cubic ScCoCuIn (F-43m), (110) surface plane, slab thickness = 4.4 Å
functional: HSE06
calculated bandgap: 0.00 eV

orthorhombic TiTaCr (Imma)
functional: HSE06
calculated bandgap: 0.00 eV

AgCu7 (P2/m)
functional: HISS
calculated bandgap: 0.00 eV

Sc$_{2}$PdSi$_{2}$, slab model of the (100) surface, film thickness ~13 Å, plane indexed on the ordered lattice, Lu replacing the outermost Sc atoms
functional: rev-vdW-DF2
calculated bandgap: 0.00 eV

tetragonal disilicon carbide (I4$_{1}$/amd), (110) surface plane, slab thickness = 8.0 Å
functional: HSE03
calculated bandgap: 0.00 eV

monoclinic scandium vanadate (P2/c), (010) surface plane, slab thickness = 15.6 Å
functional: HISS
calculated bandgap: 4.25 eV
experimental value: bulk ScVO4 (I41/amd): optical gap 3.49 eV (77 K, lowest band of the luminescence excitation spectrum)

triclinic InSb$_{2}$Se (P-1), (010) surface plane, slab thickness = 7.0 Å
functional: HSE06
calculated bandgap: 1.55 eV

tetragonal MgSc$_{2}$Mn (P4/mmm)
functional: HSE06
calculated bandgap: 0.00 eV

orthorhombic CdZn$_{2}$Te$_{3}$ (Cmc2$_{1}$), (100) surface plane, slab thickness = 6.6 Å
functional: GW (G0W0@r2SCAN)
calculated bandgap: 3.84 eV

LiMoOsAl (F-43m), (110) surface, 6.4 Å film
functional: vdW-DF-cx
calculated bandgap: 0.00 eV

cubic HfTaRu$_{2}$ (Fm-3m)
functional: PBEsol+DMFT
calculated bandgap: 0.00 eV

rhombohedral V$_{2}$Mo$_{3}$ (R-3m), (10-11) surface plane, slab thickness = 7.2 Å
functional: PBEsol
calculated bandgap: 0.00 eV

Sr2NH (P-3m1)
functional: HSE06
calculated bandgap: 2.63 eV

ThFe2Ge2 (I4/mmm), (101) surface, 3.8 Å film
functional: HSE03
calculated bandgap: 0.00 eV

TiNb2CN2 (I4/mmm)
functional: r2SCAN
calculated bandgap: 0.00 eV

tetragonal CaHfV$_{2}$O$_{8}$ (I-4m2)
functional: HSE06
calculated bandgap: 4.14 eV